Calculated properties

LaAs (space group P6$_3$/mmc, No. 194), starting prototype: NiAs | PBE+D3 | atomic volume 30.0 A^3/atom; vs observed: LaAs (Fm-3m): volume = 29.09 Å³/atom (diffraction)
TiSnTe (space group P3m1) | MACE-MPA-0 (machine-learned potential) | atomic volume 23.9 A^3/atom
Sn$_3$SeTe$_2$ (space group C2/m, No. 12) | PBEsol | atomic volume 29.5 A^3/atom
half-Heusler YNiBi, +3% equibiaxial strain in (001) | PBE | atomic volume 23.8 A^3/atom
GaAlO$_3$ (space group R-3, No. 148) | PBEsol | atomic volume 9.1 A^3/atom
Nb$_5$N$_6$ (space group P6$_3$/mcm, No. 193) | SevenNet-l3i5 (machine-learned potential) | atomic volume 11.4 A^3/atom; vs observed: volume = 11.02 Å³/atom (diffraction)
Ga$_2$NAs (space group P3m1, No. 156) | PET-MAD-S 1.6 (machine-learned potential) | atomic volume 16.7 A^3/atom
W3Ti2Al4 (space group C222) | PBEsol | atomic volume 15.5 A^3/atom
ZrSi$_3$C$_2$Ge$_2$ (space group R3m, No. 160), pressurized to 8 GPa | PET-OMat-S (machine-learned potential) | atomic volume 14.3 A^3/atom
Ga5P2As3 (space group R3m) | PBEsol | atomic volume 21.6 A^3/atom
CaSrTi$_2$O$_6$ (space group P4/mmm, No. 123) | LDA | atomic volume 11.3 A^3/atom
B2 ScAg (space group Pm-3m, No. 221) | PBEsol | atomic volume 19.3 A^3/atom; vs observed: volume = 19.86 Å³/atom (diffraction)
TiN | optB88-vdW | atomic volume 9.6 A^3/atom; vs observed: volume = 9.51 Å³/atom (diffraction)
Fe$_3$NiB$_4$ (space group Imm2, No. 44) | MACE-MPA-0 (machine-learned potential) | atomic volume 7.8 A^3/atom
SnWO5 (space group Cc), -3% uniaxial strain along [010] | PBEsol | atomic volume 11.8 A^3/atom
Ge4S7Se (space group R3m) | PBE | atomic volume 20.6 A^3/atom
Cu$_8$SeS$_4$Te$_3$ (space group Cmm2, No. 35) | PET-OMat-S (machine-learned potential) | atomic volume 18.5 A^3/atom
Se (space group P3121) | PBE+D3(BJ) | atomic volume 24.4 A^3/atom; vs observed: volume = 27.26 Å³/atom (diffraction)
CaSrSn$_2$O$_6$ (space group Fm-3m, No. 225) | rigid-ion Morse (force field) | atomic volume 13.2 A^3/atom
Pb$_2$Hg$_3$SeTe$_4$ (space group Imm2, No. 44) | PBEsol | atomic volume 34.9 A^3/atom
HfSnO4 (space group I41/a) | PET-OMat-S (machine-learned potential) | atomic volume 11.6 A^3/atom
Hf$_2$GeSiO$_8$ (space group I-4, No. 82) | PBEsol | atomic volume 9.9 A^3/atom
Y (space group R-3m, No. 166), pressurized to 6 GPa | PET-MAD-S 1.6 (machine-learned potential) | atomic volume 28.8 A^3/atom; vs observed: Y (P63/mmc) at ambient pressure: volume = 33.79 Å³/atom (diffraction)
Y2Li2MgSn (space group P-6m2) | PET-OMat-S (machine-learned potential) | atomic volume 24.4 A^3/atom
Mg$_2$GeSiN$_4$ (space group Pc, No. 7), -0.8% [100] uniaxial strain | PET-MAD-S 1.6+D3(BJ) (machine-learned potential) | atomic volume 11.0 A^3/atom
Cs$_2$SnGeBr$_6$ (space group P4/m, No. 83), +1.6% equibiaxial strain in (100) | SevenNet-l3i5 (machine-learned potential) | atomic volume 38.6 A^3/atom
MnSbO3 (space group R3m), -1% biaxial strain in the (0001) plane | MACE-MPA-0 (machine-learned potential) | atomic volume 13.1 A^3/atom
2H-AgAlO$_2$ | PBEsol | atomic volume 11.0 A^3/atom; vs observed: volume = 11.09 Å³/atom (diffraction)
BAl3Sb4 (space group Pmm2) | PET-OMAD-S (machine-learned potential) | atomic volume 25.9 A^3/atom
B$_2$AsSb (space group P3m1, No. 156), -2.4% equibiaxial strain in (0001) | r²SCAN+rVV10 | atomic volume 15.1 A^3/atom
fluorite-type SnO2 (space group Fm-3m), at 3 GPa | rigid-ion Morse (force field) | atomic volume 10.7 A^3/atom; vs observed: SnO2 (P42/mnm) at ambient pressure: volume = 11.92 Å³/atom (diffraction)
ordered GaAs$_{0.5}$Sb$_{0.5}$ (space group P-4m2, No. 115), pressurized to 2 GPa | PET-OMAD-S (machine-learned potential) | atomic volume 20.1 A^3/atom